Calculated properties

Re3Co in P63/mmc | LDA | ΔE_f: -0.10 eV per atom
BiSbSe2Te in R3m | PBE+D3(BJ) (remark: without LO-TO splitting) | highest phonon wavenumber at q = 0 (without LO–TO splitting): 181 1/cm; vs experiment: highest zone-centre phonon 186.6 cm⁻¹ (5 K, polarised Raman scattering)
sinoite (Si2N2O), substitutional Al impurity at the Si site (Al_Si), 1 in 12 | GGA-PBEsol (remark: doubtful) | substitution energy E_sub: 1.85 eV
ZrSiO4 in Imm2, substitutional Sb impurity at the Zr site (Sb_Zr), under -1.5% of biaxial strain in the (110) plane (on the ordered crystal's own axes), 25% Sb | GGA-PBEsol | total spin moment m_s of the cell: 1 Bohr magnetons | maximum local spin moment: 0.196 Bohr magnetons
Cd3S2Se in Cm, Bi substituting for Se (site 1 of 2), 25% Bi | GGA-PBEsol | unit-cell edge length a: 15.61 angstrom | b lattice parameter: 4.126 angstrom | lattice parameter c: 10.19 angstrom | average distance from the dopant site to its 4 nearest neighbors: 2.802 angstrom | relative variation of the volume per atom: 2.041 %
W in Im-3m, Zn substituting for W, 1 in 32 | GGA-PBEsol | unit-cell edge length a: 3.150 angstrom | average distance from the dopant site to its 8 nearest neighbors: 2.750 angstrom | relative variation of the volume per atom: -0.345 %
rock-salt HfN in Fm-3m | GGA-PBE | atomic volume: 11.8 Å³/atom; vs experiment: volume 11.53 Å³/atom (diffraction)
rutile-type SiO2, (100) facet, 8.5 Å film | RPBE (remark: doubtful: it includes the strain energy of another functional's geometry) | specific surface energy: 0.70 J/m^2; vs experiment: SiO2 (phase not stated): mean surface energy 0.287 J/m² (surface free energy in vacuo)
CdBe3SSe3 in R3m, substitutional Sb impurity at the S site (Sb_S), 1 in 4 | r²SCAN | maximum local spin moment: 0.253 Bohr magnetons
YLuTa2O8 in P2, neutral Li at an interstitial site (Li_i), 24-atom cell | optB88-vdW | calculated largest eigenvalue gap in the neighborhood of the Fermi level: 4.119 eV | calculated energy of the lowest unoccupied state relative to the highest occupied state: 0.000 eV
Ba2TiSnO6 in P4mm | GGA-PBEsol (remark: doubtful: it includes the strain energy of another functional's geometry) | mixing enthalpy with respect to R3m BaTiO3 and R3m BaSnO3: -5.230 meV atom⁻¹
InAs, neutral Cu at an interstitial site (Cu_i), 32-atom cell, In-rich | r²SCAN+D4 (remark: doubtful) | E_form: 1.58 eV
Nb2O5, neutral missing O atom (V_O) (site 4 of 5) in a sheet, 28-atom cell | HSE (remark: doubtful) | total spin moment m_s of the cell: 2 Bohr magnetons
In2SeS in Pmn21, (100) surface, 6.1 Å film | PBE0@PBE (remark: doubtful: the step to a band edge, which was taken from another method's bands, may not hold here) | calculated minimum direct band gap: 2.211 eV
ThCoAu in P63/mmc | r²SCAN | mass per unit volume: 12.68 g/cm3 | mean nearest-neighbor separation: 2.751 angstrom | unit-cell edge length a: 4.398 angstrom | lattice parameter c: 7.630 angstrom | avg. distance from Au to its 3 NNs: 2.539 angstrom | avg. distance from Co to its 3 NNs: 2.539 angstrom
MoCo in P4/mmm, (101) surface, 12.8 Å film | GGA-PBEsol | mean nearest-neighbor separation: 2.527 angstrom | slab thickness between the outermost nuclei: 10.50 angstrom | min. internuclear distance: 2.485 angstrom
K2CuAs in Cmcm | HSE | calculated E_g: 1.73 eV
rock salt GaN, neutral N self-interstitial (N_i), 32-atom cell | GGA-PBEsol (remark: doubtful: the moment doesn't fit the electron count, so bands are partly filled on this k-mesh) | total spin moment m_s of the cell: 0.555 Bohr magnetons | maximum local spin moment: 0.053 Bohr magnetons
FeSeS in Pmn21, (100) facet, 8.6 Å film | GGA-PBEsol (remark: doubtful) | specific surface energy: 1.48 J/m^2
SnSSe in P3m1, substitutional Al impurity at the Sn site (Al_Sn) (next to 6 S), 25% Al | rev-vdW-DF2 | calculated energy of the lowest unoccupied state relative to the highest occupied state: 0.000 eV
Si6SnGe5 in P31m | GFN1-xTB (tight binding) | Hill-averaged shear modulus G_H: 36.60 GPa | modulus of elasticity (Hill average): 94.75 GPa | Γ-point frequency of the computational cell's topmost phonon branch: 354.8 1/cm | mixing enthalpy with respect to P63mc SiSn and P63mc SiGe: -72.42 meV atom⁻¹ | Voigt-Reuss-Hill Poisson ratio ν_VRH: 0.294 | empirical-model Hv: 5.527 GPa
CdGeN2 in P3m1, (11-20) facet, 8.2 Å film | PW91 | E_vac − E_CBM: 4.79 eV
MgCdZnO3 in Cm, neutral Cd interstitial, 36-atom cell, from the pure elements | MACE-MPA-0 (machine-learned potential) | E_form: 2.61 eV
tetragonal GeO2, (100) facet, 11.1 Å film | HSE03 | ionisation energy: 9.58 eV